DFT results

r2SCAN+D3(BJ) run on MgMoO4 [C2/c], 2D sheet, layer count 1 finished: theoretical smallest direct gap = 3.698 eV [experimental value: MgMoO4 (C2/m): optical gap 4.97 eV (the energy at which the edge's Urbach tails converge, from 100 to 500 K, by optical absorption, on a single crystal)]